Calculated properties

compound; space group; case; theory; remark; result; measured
Al4P2AsSb; Pmm2; at 1.5 GPa; DFT-r2SCAN; -; "lowest optical phonon at the zone centre (negative if imaginary) 74.88 cm⁻¹; mean lattice thermal conductivity at 300 K 39.94 W/(m K); mean lattice thermal conductivity at 300 K with a single isotope of each element 40.63 W/(m K)"; -
Mo2RhAl; P4/mmm; -; DFT-r2SCAN; -; "density 9.044 g/cm³; mean distance to the nearest neighbour 2.577 Å; lattice constant a 3.644 Å; lattice constant c 4.450 Å; mean distance from the Al site to its 12 nearest neighbours 2.776 Å"; -
tetragonal Lu3ScZn2In2; I4mm, #107; -; PET-OMAD-S (machine-learned potential); -; volume 21.6 Å³ per atom; -
orthorhombic barium trisulfide; Aea2, #41; -; DFT-HSE06; -; volume 28.8 Å³ per atom; BaS3 (P21212): volume 24.16 Å³/atom (diffraction)
cubic RhPdCuAl; F-43m, #216; +1% biaxial strain in the (111) plane; PET-OMAD-S (machine-learned potential); -; volume 13.2 Å³ per atom; -
GaSb; Fm-3m; -; DFT (LDA); -; "density of states within about 0.2 eV of the Fermi level 0.543 states/eV per atom; mean Fermi velocity 11.84 10⁵ m/s; energy relative to the zinc blende structure 157.0 meV/atom"; -
rhombohedral cadmium selenide; R-3m, #166; -; BEEF-vdW; doubtful: it relaxed to a cell whose proportions differ from the given one's by over 8%; volume 37.9 Å³ per atom; CdSe (P63mc): volume 28.05 Å³/atom (diffraction)
hexagonal SrIr3B2; P6/mmm, #191; -; MACE-MPA-0 (machine-learned potential); -; bulk modulus 223 GPa; -
monoclinic CuInAg; P2_1/m, #11; -; DFT-HSE06; -; density of states within about 0.2 eV of the Fermi level 0.214 states/eV per atom; -
Fr2AsOClF4; I4mm; -; DFT-r2SCAN; doubtful; hole mass (harmonic mean over directions) 5.090 m_e; -
WMoRuNi; Pmm2; -; DFT-HSE06; -; "density of states within about 0.2 eV of the Fermi level 0.677 states/eV per atom; mean Fermi velocity 4.373 10⁵ m/s"; -
trigonal CaMg2P2O8; P-3, #147; -; WC; -; lowest optical phonon at the zone centre (negative if imaginary) 48.87 cm⁻¹; -
tetragonal SrBe2P2; I4/mmm, #139; -; HSE03; -; theoretical band gap 1.15 eV; -
Cs2CaH4; I4/mmm; -; WC; -; theoretical smallest direct gap 2.869 eV; -
tetragonal V2Sn; I4/mmm, #139; at 9 GPa; DFT (LDA); without LO-TO splitting; highest zone-center phonon frequency 309 cm⁻¹; -
In2AlP2As; I-4m2; -; PET-OMAD-S+D3(BJ) (machine-learned potential); -; "elastic constant C44 40.75 GPa; Poisson's ratio (Hill average) 0.313; Vickers hardness (empirical estimate) 4.633 GPa; longitudinal speed of sound in a polycrystal 4.961 km/s; transverse speed of sound in a polycrystal 2.588 km/s; elastic Debye temperature 299.8 K"; -
trigonal indium(I) sulfide; P-3m1, #164; -; DFT-PBEsol; -; volume 24.2 Å³ per atom; -
BiGaO2S; P4mm; -; rVV10; -; bulk modulus 95 GPa; -
Fr2Rb2Cu3AgTe4; Cm; -; DFT-r2SCAN; -; mean electron effective mass 0.12 electron masses; -
MnTe; Cmc21; -1.2% biaxial strain in the (100) plane; SevenNet-0+D3(BJ) (machine-learned potential); -; volume 30.7 Å³ per atom; unstrained MnTe (P63/mmc): volume 25.25 Å³/atom (diffraction)
tetragonal Ti3Zn2Ga; P4/mmm, #123; -; LAK; -; density of states within about 0.2 eV of the Fermi level 0.933 states/eV per atom; -
RaSrO2; R-3m; -; DFT-r2SCAN; -; "mean electronic relative permittivity 3.803; long-wavelength refractive index (mean over directions) 1.950; birefringence (extraordinary less ordinary index) -0.006"; -
orthorhombic Ca3Ag2Zn; Cmmm, #65; -; DFT (LDA); -; density of states within about 0.2 eV of the Fermi level 0.752 states/eV per atom; -
YCdInO4; R3m; -; DFT-r2SCAN; -; volume 15.2 Å³ per atom; -